Th3Co3Sb4 (I-43d): calculated and measured properties

Volume
- measured: 21.93 Å³/atom (diffraction)
- calculated, r2SCAN+rVV10: 22.06 Å³/atom
- calculated, r2SCAN: 22.37 Å³/atom